Simulation summary

r2SCAN run on CaTiF5 in #15 finished: volume = 14.9 Å³/atom; vs experimental value: volume 14.94 Å³/atom (293 K, diffraction)